Simulation summary

HfHgCu<sub>2</sub>S<sub>3</sub>Se (Cm, no. 8); DFT-PBEsol; volume per atom 21.3 Å^3/atom
Fe3Zn (I4/mmm); vdW-DF-cx; volume per atom 11.6 Å^3/atom
Mo2SnS3Se3 (P3m1); rev-vdW-DF2; volume per atom 20.7 Å^3/atom
Zn<sub>3</sub>CoLa (Pm-3m, no. 221); PET-OMat-S (machine-learned potential); volume per atom 19.8 Å^3/atom
PbK<sub>2</sub>Ge<sub>2</sub>Te<sub>4</sub> (C2/m, no. 12); DFT-PBEsol; volume per atom 32.2 Å^3/atom
NiTiGe (P-62m, no. 189), -0.8% biaxial strain in the (10-10) plane; DFT-PBEsol; volume per atom 13.4 Å^3/atom
Zr<sub>5</sub>Fe<sub>4</sub>Si<sub>3</sub> (C2, no. 5); MACE-MPA-0 (machine-learned potential); volume per atom 17.9 Å^3/atom
Cu<sub>2</sub>Ge (P4/nmm, no. 129); DFT-PBEsol; volume per atom 13.3 Å^3/atom
Ta2CrCu (P4/mmm); hybrid DFT (HSE06); volume per atom 14.9 Å^3/atom
nickel niobate (NiNb<sub>2</sub>O<sub>6</sub>) (P4<sub>2</sub>/mnm, no. 136); DFT (r2SCAN); volume per atom 11.3 Å^3/atom [lab value: NiNb2O6 (Pbcn): volume 11.09 Å³/atom (diffraction)]
Li<sub>5</sub>PSe (P4/mmm, no. 123); OFR2; volume per atom 14.7 Å^3/atom
IrAgCuBr<sub>6</sub> (R3, no. 146), -1.2% biaxial strain in the (0001) plane; rVV10; volume per atom 25.3 Å^3/atom
MnCu5Sb (P4/mmm); DFT-PBEsol; volume per atom 14.2 Å^3/atom
mercuric selenide (HgSe) (P6<sub>3</sub>/mmc, no. 194); DFT (LDA); volume per atom 26.9 Å^3/atom [lab value: HgSe (F-43m): volume 28.07 Å³/atom (diffraction)]
AgPd<sub>2</sub>Cr (P4/mmm, no. 123), at 16 GPa; DFT (LDA); volume per atom 13.3 Å^3/atom
Si<sub>7</sub>Ge<sub>2</sub>Sn<sub>5</sub> (R3m, no. 160), at 3 GPa; SOGGA11; volume per atom 24.3 Å^3/atom